UNb2O7 (Cmcm): calculated and measured properties

### Volume
| source | value | notes |
|---|---|---|
| r²SCAN | 12.98 Å³/atom | calculated |
| r2SCAN+U | 13.05 Å³/atom | calculated |
| measured | 12.96 Å³/atom | diffraction |